Computed values

At the r2SCAN level, GePdTi [P-62m] shows a N(E) within ~0.4 eV of E_F of 0.584 states/eV per atom.
According to MACE-MPA-0 (machine-learned potential), AgAlCo(100) surface [I4mm] (thickness t = 7.3 Å) has an E_surf of 1.59 J m-2.
At the PBE level, NbO4Ti(100) surface [I-4m2] (thickness t = 5.9 Å) shows a N(E) within ~0.2 eV of E_F of 0.325 states/eV per atom, a spin polarisation in the vicinity of the Fermi level of 29.61 % and a largest local spin magnetic moment μ_spin of 0.184 Bohr magnetons.
At the PBEsol level, Se4Ti3 [P63/m] shows a N(E) within ~0.4 eV of E_F of 0.555 states/eV per atom.
At the LDA level, a (10-10) thin film of ditantalum carbide (approximately 8 Å thick, with V on the outermost Ta sites) (remark: doubtful) shows a vacuum work function of 3.04 eV.
According to MACE-MPA-0 (machine-learned potential), normal spinel magnesium orthostannate [Fd-3m] has a G_H of 67.77 GPa, an E_VRH of 176.4 GPa, a second-order elastic constant C11 of 204.3 GPa, a second-order elastic constant C12 of 119.6 GPa and a second-order elastic constant C44 of 92.93 GPa.
According to r2SCAN+D3(BJ), SSe3SnTi [Pm] has a N(E) within ~0.2 eV of E_F of 0.229 states/eV per atom.
At the HSE06@PBE level, Cd2MgS3(010) surface [Imm2] (thickness t = 6.1 Å) shows an electron affinity (EA) of 3.64 eV.
According to PBEsol, an As-for-Sn substitution (As_{Sn}) in Pt3Sn [Cmmm] (-1.5% biaxial strain in the (110) plane, 1/8 doping) has a N(E) within ~0.4 eV of E_F of 0.435 states/eV per atom.
According to PBEsol, a C-for-N substitution (C_{N}) in zirconium(III) nitride [P-3m1] (1 out of 18) has a substitutional energy of 2.06 eV.
At the LAK level, a Fe-for-Nb substitution (Fe_{Nb}) in MoNbSe3Te [P3m1] (1 out of 4) (remark: doubtful: it includes the strain energy of another functional's geometry) shows a substitutional energy of 2.28 eV.
According to r2SCAN, Al4PdZn(11-20) surface [R-3m] (thickness t = 6.2 Å) has a N(E) within ~0.2 eV of E_F of 0.424 states/eV per atom.
According to HSE06, BaI2 [P31m] has a computed largest gap near E_F of 4.005 eV and a computed electronic gap between occupied and empty levels of 4.005 eV.
At the PBE level, PtSeTe(11-20) surface [P3m1] (thickness t = 7.8 Å) shows a N(E) within ~0.2 eV of E_F of 0.677 states/eV per atom.
At the PBE0@PBE level, MgO2Zn(100) surface [Pmn21] (thickness t = 8.3 Å) shows a computed lowest direct bandgap of 4.633 eV. As measured, MgO2Zn (alloy, P63mc) has a band gap of 4.5 eV (film).
According to PBEsol, a Si-for-P substitution (Si_{P}) in c-boron monophosphide (1 out of 27) (remark: doubtful) has a substitutional energy of 1.78 eV.
According to PBE, a sheet of Ga6Te3SeS2 has a mixing energy relative to isostructural Ga2TeSe and Ga2TeS sheets of 0.701 meV/atom.
According to r2SCAN, an ultrathin sheet of GeHf2O6Sn has a computed largest gap near E_F of 3.582 eV and a computed electronic gap between occupied and empty levels of 3.582 eV.
According to PBEsol, a Mn-for-Cu substitution (Mn_{Cu}) (site 2 of 2) in kesterite-type copper zinc tin sulphide (12.5% Mn doping, -0.8% biaxial strain in the (001) plane) (remark: doubtful: the moment doesn't fit the electron count, so bands are partly filled on this k-mesh) has a net magnetic moment of the simulation cell (spin only) of 4.37 Bohr magnetons and a largest local spin magnetic moment μ_spin of 3.801 Bohr magnetons.
According to r2SCAN, GeSiTi [P2] has a N(E) within ~0.4 eV of E_F of 0.342 states/eV per atom.
According to SevenNet-0 (machine-learned potential), lead(II) titanate [I4/mcm] has a mean atomic volume of 12.5 Å^3/atom. In experiments on PbTiO3 (P4mm), the volume is 12.67 Å³/atom (158 K, diffraction).
At the HSE06 level, alpha-O4Sr2V(001) surface [I4/mmm] (thickness t = 18.8 Å) (remark: doubtful: this k-mesh is coarse for a metal) shows a vacuum work function of 2.23 eV.
According to optB88-vdW, MgSe2Zn [P4/mmm] has a MgSe–ZnSe mixing energy (Fm-3m endmembers as reference) of 14.09 meV/atom.
At the PBE level, As3Cd3HgRb [Pmm2] shows a mean interatomic distance between cadmium and its 5 nearest neighbouring atoms of 2.915 angstrom.
At the PBE level, a (110) thin film of tungsten silicide (approximately 9 Å thick, with Nb on the outermost W sites) shows a N(E) within ~0.2 eV of E_F of 0.585 states/eV per atom.
According to PBE+D4, AsIn3Sb2(010) surface [Imm2] (thickness t = 20.3 Å) has a computed lowest direct bandgap of 0.177 eV.
At the rev-vdW-DF2 level, MoSSe [Cm] shows a computed largest gap near E_F of 0.708 eV and a computed electronic gap between occupied and empty levels of 0.708 eV. Experimentally, MoSSe (P3m1) has an optical gap of 1.78 eV (film, 1 layer, 0 K, photoluminescence of the neutral exciton).
At the PBE level, a F-for-O substitution (F_{O}) (site 2 of 2) in strontium zirconium trioxide [Pnma] (8.33% F substitution) shows a length of lattice vector a of 5.890 angstrom, a lattice parameter b of 8.344 angstrom, a c of 5.825 angstrom, a mean distance between the dopant and its 2 nearest neighbours of 2.257 angstrom and a volumetric strain based on volume per atom of 1.322 %.
At the HSE06 level, an ultrathin sheet of boron nitride [P-6m2] (2L) (remark: doubtful) shows an electron affinity (EA) of 0.97 eV. Experimentally, BN (cubic, F-43m) has an electron affinity of -0.3 eV.
At the vdW-DF-C09 level, the (11-20) surface of CoNiSi4 [R-3m] (5.7 Å film) shows a vacuum work function of 4.88 eV.
At the r2SCAN level, a neutral vacant Si site (Va_{Si}) (next to 9 Ba) in Ba5Si3 [P4/ncc] (32-atom supercell) shows a N(E) within ~0.4 eV of E_F of 0.563 states/eV per atom.
According to PBE, scheelite-type calcium molybdenum oxide(001) surface [I41/a] (thickness t = 5.7 Å) has an electron affinity (EA) of 3.56 eV.